DFT results

Measurements on unstrained InP (F-43m) find a volume of 25.27 Å³/atom (diffraction). According to PBE+D3(BJ), zinc blende indium phosphide (+2% [111] uniaxial strain) has a cell volume per atom of 26.1 Å3/atom.

At the DFT-PBEsol level, ZnBe₃O₃Se [Pm, No. 6] shows a computed VBM–CBM gap of 0.32 eV.

At the r2SCAN+D3(BJ)-ATM level, WIrO₅ [Amm2, No. 38] shows a mean density of states in a window of roughly ±0.2 eV centred on EF of 0.231 states/eV per atom.

At the PET-OMat-S (machine-learned potential) level, a nanosheet of CaH₂O₂ (remark: without LO-TO splitting) shows a maximum zone-center phonon frequency (no LO-TO splitting) of 3801 cm⁻¹.

According to DFT-PBEsol, MoHfN₂ [P6̄m2, No. 187] (6 GPa) has a volumetric change of -1.827 %.

In the lab, Cu (Fm-3m) shows a bulk modulus of 139 GPa (99.90% pure). According to DFT-PBE, Cu [Fm-3m] has a B0 of 152 GPa.

According to DFT-PBEsol, Al₂Ga₂N₃Sb [Pm, No. 6] (remark: without LO-TO splitting) has a maximum zone-center phonon frequency (no LO-TO splitting) of 812 cm⁻¹.

Experiment gives In2O3 (Pbcn) a = 7.929, b = 5.482, c = 5.59 Å (powder, on the paper's own axes). Experiment gives unstrained In2O3 (Ia-3) a density of 7.2 g/cm³. At the DFT-r2SCAN level, Rh2O3(II)-type indium(III) oxide ((001) in-plane biaxial strain of +0.5%) shows a lattice parameter a of 8.031 Å, a b-axis lattice constant of 5.555 Å, a unit-cell parameter c of 5.597 Å, a theoretical density of 7.386 g/cm^3, a mean nearest-neighbour (NN) spacing of 2.148 Å and a min. In–1NN distance of 2.139 Å.

At the r2SCAN+rVV10 level, AlFeLa₂O₆ [R3̄, No. 148] (remark: not the ground state) shows a net magnetization of 0.50 Bohr magnetons per atom.

At the DFT-PBEsol level, SnTiCaSrO₆ [P4mm, No. 99] shows a theoretical density of 5.170 g/cm^3, a mean nearest-neighbour (NN) spacing of 2.078 Å, a lattice parameter a of 3.958 Å, a unit-cell parameter c of 7.999 Å and a mean distance d_avg of the 12 nearest atoms from the Ca site of 2.849 Å.

In experiments on InTe (Fm-3m) at ambient pressure, the volume is 29.22 Å³/atom (diffraction). At the DFT-PBE level, indium monotelluride (InTe) [Fm3̄m, No. 225] (4 GPa) shows a cell volume per atom of 28.6 Å3/atom.

At the DFT-HSE06 level, GeHfO4 [Cmmm] shows a computed VBM–CBM gap of 3.16 eV.

According to DFT-r2SCAN, Al₂InSc₂N₅ [R3m, No. 160] (12% unlike-species pairs, R3m ordering) has a CBM effective mass of 0.63 m_e.

According to DFT-HSE06, In2GaAlO6 [P-6m2] (+2% biaxial strain in the (0001) plane) has a computed minimum direct energy gap of 3.374 eV.

At the DFT-PBE level, TiHfPbEuO₆ [F4̄3m, No. 216] shows a net magnetization of 0.70 Bohr magnetons per atom.

According to DFT-PBEsol, AlInN₂ [R3m, No. 160] (1.5 GPa) has a lattice parameter a of 3.290 Å, a unit-cell parameter c of 16.35 Å, a theoretical density of 5.518 g/cm^3 and a mean nearest-neighbour (NN) spacing of 1.946 Å.

According to AM05, Hg₄TeO₇ [F4̄3m, No. 216] has a cell volume per atom of 17.5 Å3/atom.

In the lab, BN (F-43m) shows a volume of 5.91 Å³/atom (diffraction). At the DFT-PBEsol level, boron nitride (BN) [F4̄3m, No. 216] shows a cell volume per atom of 5.9 Å3/atom.

At the MACE-MPA-0 (machine-learned potential) level, Bi2O2Se [I4/mmm] shows an elastic tensor component C44 of 4.05 GPa.

According to MACE-MPA-0 (machine-learned potential), Cu₂SrBaO₄ [Amm2, No. 38] (remark: without LO-TO splitting) has a maximum zone-center phonon frequency (no LO-TO splitting) of 557 cm⁻¹.

According to DFT-r2SCAN, InGa2As3 [C2221] (remark: doubtful: it includes the strain energy of another functional's geometry) has an E_f of -0.42 eV/atom.

At the MACE-MPA-0 (machine-learned potential) level, AlGa₃As₄ [Cm, No. 8] ((010) in-plane biaxial strain of -4.5%) shows a strain energy of 40.68 meV/atom and a mean in-plane stress (negative in compression) of -5.969 GPa.

According to PET-OMAD-S (machine-learned potential), Ge₆TeS₂Se₃ [Cm, No. 8] (remark: without LO-TO splitting) has a maximum zone-center phonon frequency (no LO-TO splitting) of 273 cm⁻¹.

According to DFT-r2SCAN, rock salt lead selenide ((001) in-plane biaxial strain of +2%) has a lowest optical-branch frequency at the BZ center (negative for an imaginary mode) of -40.52 cm⁻¹.